First-principles data

- Heusler LiPd2Ge in Fm-3m: AM05 longitudinal sound speed cl 4.57 km s⁻¹, transverse sound velocity 1.96 km s⁻¹, Debye temperature 259 K; vs experiment: Debye temperature = 244 K (from the heat capacity's T³ term, on a polycrystal)
- Eu1 P2 Zn2 in P-3m1, trigonal: vdW-DF2 longitudinal sound speed cl 4.33 km s⁻¹, transverse sound velocity 2.53 km s⁻¹, Debye temperature 298 K
- YNi2B2C in I4/mmm: vdW-DF3-opt2 longitudinal sound speed cl 6.88 km s⁻¹, transverse sound velocity 3.51 km s⁻¹, Debye temperature 526 K; vs experiment: Debye temperature = 525 K (body-centred tetragonal borocarbide, single crystal, from elastic constants, resonant ultrasound spectroscopy)
- C1 S1 Ti2 in P63/mmc, hexagonal: r²SCAN longitudinal sound speed cl 9.00 km s⁻¹, transverse sound velocity 5.49 km s⁻¹; vs experiment: longitudinal speed of sound = 8.2 km/s (hexagonal 211 MAX phase, ceramic, 300 K, ultrasonic echo-pulse), transverse speed of sound = 5.2 km/s (polycrystal)
- ε-FeSi: optB88-vdW longitudinal sound speed cl 7.82 km s⁻¹, transverse sound velocity 4.61 km s⁻¹, Debye temperature 681 K; vs experiment: Debye temperature = 680 K (single crystal, from elastic constants, from measured low-temperature elastic constants)
- B1 C1 Mo2 in Cmcm, orthorhombic: MS2 longitudinal sound speed cl 8.29 km s⁻¹, transverse sound velocity 4.73 km s⁻¹, Debye temperature 718 K; vs experiment: Debye temperature = 529 K (orthorhombic, polycrystal, calorimetric, computed per mole of Mo atoms, not per all atoms)
- skutterudite EuRu4Sb12: r2SCAN+rVV10 longitudinal sound speed cl 4.59 km s⁻¹, transverse sound velocity 2.51 km s⁻¹, Debye temperature 288 K; vs experiment: Debye temperature = 262 K (filled skutterudite, single crystal, calorimetric, with separate Einstein mode)
- stibnite Sb2S3: r2SCAN+D3 longitudinal sound speed cl 3.32 km s⁻¹, transverse sound velocity 1.92 km s⁻¹, Debye temperature 209 K; vs experiment: Debye temperature = 310 K (orthorhombic)
- tiemannite (HgSe): r²SCAN longitudinal sound speed cl 2.95 km s⁻¹, transverse sound velocity 1.32 km s⁻¹, Debye temperature 141 K; vs experiment: Debye temperature = 151 K
- NaAlGe in P4/nmm: optB88-vdW longitudinal sound speed cl 4.56 km s⁻¹, transverse sound velocity 2.60 km s⁻¹, Debye temperature 308 K
- rock-salt LiF: LDA longitudinal sound speed cl 7.68 km s⁻¹, transverse sound velocity 4.65 km s⁻¹, Debye temperature 781 K; vs experiment: longitudinal speed of sound = 7.154 km/s (rock salt, 298 K, adiabatic, Hill average from single-crystal constants, ultrasonic pulse), transverse speed of sound = 4.285 km/s (rock salt, 297 K, adiabatic, Hill average from single-crystal constants, resonance), Debye temperature = 737 K (calorimetric, from T^3 law near 0 K)
- La1 Te3 in Cmcm, orthorhombic: GGA-PBEsol longitudinal sound speed cl 3.07 km s⁻¹, transverse sound velocity 1.76 km s⁻¹, Debye temperature 171 K; vs experiment: Debye temperature = 180 K (from the low-temperature heat capacity, on a single crystal)